We ran PBEsol on germanium (+1.5% biaxial strain in the (001) plane) and found that its B0 is 62 GPa. Measurements on unstrained Ge (diamond, Fd-3m) find a bulk modulus of 76 GPa.
We ran PBEsol on MgGeO2 [R-3m] and found that its B0 is 137 GPa.
When wurtzite ZnO [P63mc] is calculated with MACE-MPA-0 (machine-learned potential) (remark: without LO-TO splitting), the ω_max(Γ) is 504 1/cm. When it is measured, the highest zone-centre phonon is 551.7 cm⁻¹ (single crystal, 10 K, inelastic neutron scattering).
When TiSiC2 [P-4m2] (-2.4% biaxial strain in the (110) plane) is calculated with PBEsol on HSE06 bands with spin–orbit coupling, the mean μp within the strained plane at T = 300 K is 119.5 cm² V⁻¹ s⁻¹.
We ran PBEsol on L21 ZrNi2In and found that its second-order elastic constant C44 is 77.67 GPa, its isotropic Poisson ratio (VRH) is 0.329, its aggregate compressional wave velocity VP is 5.173 km s⁻¹, its aggregate shear-wave velocity VS is 2.611 km s⁻¹ and its Debye temperature from elastic constants is 352.4 K.
When NiAs-type SnCu [P6_3/mmc] (+1.2% biaxial strain in the (0001) plane) is calculated with PBEsol, the electrical resistivity at 300 K is 5.9 micro-ohm cm.
We ran PET-OMAD-S (machine-learned potential) on CsCl-type LaHg [Pm-3m] and found that its atomic volume is 28.2 Å³/atom. Measurements on LaHg (Pm-3m) find a volume of 28.85 Å³/atom (diffraction).
When distrontium silicide [Pnma] is calculated with PBEsol, the shear modulus (VRH average) is 18.36 GPa, the VRH-averaged elastic modulus E is 45.95 GPa, the isotropic Poisson ratio (VRH) is 0.251, the aggregate compressional wave velocity VP is 3.970 km s⁻¹ and the aggregate shear-wave velocity VS is 2.289 km s⁻¹.
We ran rev-vdW-DF2 on alpha-ditantalum carbide (at 9 GPa) and found that its average DOS within approximately ±0.2 eV of the Fermi level is 0.235 states/eV per atom.
When InGaBN3 [Imm2] is calculated with LDA, the calculated band-gap energy is 1.06 eV.
We ran PBEsol on NbRuCo2 [P4/mmm] and found that its electrical resistivity at 300 K is 16.3 micro-ohm cm.
When BeZnS2 [P-4m2] is calculated with PBEsol, the second-order elastic constant C13 is 68.06 GPa, the second-order elastic constant C33 is 133.9 GPa, the second-order elastic constant C44 is 61.08 GPa, the isotropic Poisson ratio (VRH) is 0.275, the aggregate compressional wave velocity VP is 6.576 km s⁻¹ and the aggregate shear-wave velocity VS is 3.662 km s⁻¹.